orthorhombic EuPtIn₄ (space group Cmcm) / r2SCAN / calculated E_gap: 0.00 eV
orthorhombic UMoO₅ (space group P222₁) / r2SCAN+rVV10 / calculated E_gap: 0.55 eV
triclinic Mg₃Hf₂O₇ (space group P-1) / HSEsol / calculated E_gap: 6.07 eV
paraelectric LiTaO₃ / HSE06 / calculated E_gap: 4.84 eV; vs lab value: LiTaO3 (R3c): band gap 4.64 eV (optical absorption edge)
rhombohedral Bi2Se3 (space group R-3m) / rev-vdW-DF2 / calculated E_gap: 0.18 eV; vs lab value: band gap 0.27 eV (tetradymite, 298 K)
orthorhombic BaLuCuTeS₂ (space group Cmcm) / HSE06 / calculated E_gap: 1.33 eV
trigonal PbBi₂O₆ (space group P-31m) / HSE06 / calculated E_gap: 1.25 eV; vs lab value: band gap 1.92 eV (PbSb2O6 type)
Er2O2Se (space group P-3m1) / HSE06 (remark: 4f levels left out) / calculated E_gap: 3.13 eV
orthorhombic BiInO₃ (space group Pnma) / HSE06 / calculated E_gap: 3.74 eV
tetragonal La₃Cr₂N₆ (space group I4/mmm) / PBE / calculated E_gap: 0.00 eV
orthorhombic CsLi₃Hg₂S₄ (space group Cmme) / HSE06 / calculated E_gap: 3.34 eV
tetragonal Ti₂Cd (space group I4/mmm) / PBE / calculated E_gap: 0.00 eV
tetragonal CsAgF₂ (space group I4/mcm) / r2SCAN / calculated E_gap: 1.80 eV
monoclinic Li₂ZrBr₄Cl₂ (space group Cc) / r2SCAN / calculated E_gap: 3.25 eV
orthorhombic Zr₃Co₄Sn₃ (space group Imm2) / r2SCAN+rVV10 / calculated E_gap: 0.00 eV
Na6Pt3H10 (space group I4/mmm) / r2SCAN / calculated E_gap: 1.69 eV